| compound | symmetry | system | experiment | functional | remark | net moment [μB per atom] |
|---|---|---|---|---|---|---|
| Mn2Co3Ni3 | P-4m2 | - | - | RPBE | - | 1.40 |
| WCrO4 | Immm | [001], [010] shear strain component = +4.5% | - | DFT-LDA | - | 0.00 |
| PtCoNi6 | P4/mmm | - | - | GGA-PBEsol | - | 0.75 |
| WFeP8 | P-31c | - | - | GGA-PBE | - | 0.00 |
| FePt3 | P4/mmm | - | Fe0.25Pt0.75 (alloy, Fm-3m): saturation moment per atom = 0.94 μB (4.2 K, magnetization) | GGA-PBE | - | 0.00 |
| SrFeInF7 | C2/c | - | - | r²SCAN | - | 0.40 |
| Ba3MnTa2O9 | P-3m1 | - | - | r²SCAN | - | 0.33 |
| BaCrMnO4 | Pmn21 | - | - | r²SCAN | - | 0.00 |
| Fe3Ir6GeSi2 | P-3m1 | on the lattice of Fe3Co6GeSi2 | - | GGA-PBEsol | - | 0.78 |
| Ca2ZrRuO6 | P4/mmm | - | - | GGA-PBEsol | - | 0.18 |
| CeFeSi | P4/nmm | - | - | GGA-PBEsol | - | 0.06 |
| Hf9Re4Fe | P63/mmc | - | - | GGA-PBE | - | 0.00 |
| D03-ordered Fe3Al | - | under 12 GPa pressure | Fe3Al (Fm-3m) at ambient pressure: saturation moment per atom = 1.3 μB | GGA-PBEsol | - | 1.41 |
| VMoSeTe3 | P3m1 | - | - | rev-vdW-DF2 | - | 0.15 |
| Ba2InCrO5 | Ima2 | - | - | r²SCAN | - | 0.00 |
| MnPtGa | F-43m | - | saturation moment per atom = 1.06 μB (C1_b half-Heusler) | GGA-PBE | not the ground state | 1.22 |
| LiFe6Ge3Si | R3m | -3.6% [0001] uniaxial strain | - | GGA-PBEsol | - | 0.89 |
| Mn2Cu3ZnF12 | Cmmm | - | - | PBE+U | - | 0.72 |
| MnPtBi | P42/mmc | - | - | r²SCAN | - | 1.55 |
| Ni2Cu | P-3m1 | - | - | GGA-PBE | - | 0.00 |
| AgNi2Al | P3m1 | -1.2% biaxial strain parallel to (10-10) | - | GGA-PBE | - | 0.09 |
| HfVSe4 | P2/m | +0.75% biaxial strain parallel to (100) | - | PBE+D3(BJ) | - | 0.19 |
| Pd3AgCoIn | P3m1 | - | - | GGA-PBE | - | 0.36 |
| CaLi9Co2 | P6/mmm | - | - | DFT-LDA | - | 0.20 |